Calculated properties

We ran r2SCAN on monoclinic ZnSiPSb (space group Cc) ((001) in-plane biaxial strain of -0.75%) and found that its volume is 22.6 Å³ per atom.
When tetragonal La<sub>3</sub>RuZn<sub>2</sub> (space group P4/mmm) ((001) in-plane biaxial strain of -1.6%) is calculated with HSE06, the volume is 25.1 Å³ per atom.
When orthorhombic PdRh<sub>2</sub> (space group Immm) is calculated with LDA, the volume is 13.6 Å³ per atom.
We ran PBEsol on Ga4GeO4 (space group I-4) and found that its volume is 15.7 Å³ per atom.
We ran r2SCAN on Rb4SnP2 (space group R-3m) and found that its volume is 41.4 Å³ per atom.
Experimentally, Se (P21/c) has a volume of 29.25 Å³/atom (150 K, diffraction). When monoclinic elemental selenium (space group C2/m) is calculated with PET-OMat-S+D3(BJ) (machine-learned potential), the volume is 27.3 Å³ per atom.
When cubic Co<sub>7</sub>Al (space group Fm-3m) (uniaxially strained by -0.75% along [001]) is calculated with r2SCAN, the volume is 11.1 Å³ per atom.
When ScAgSeTe (space group R-3m) (at 1.5 GPa) is calculated with MACE-MPA-0 (machine-learned potential), the volume is 24.7 Å³ per atom.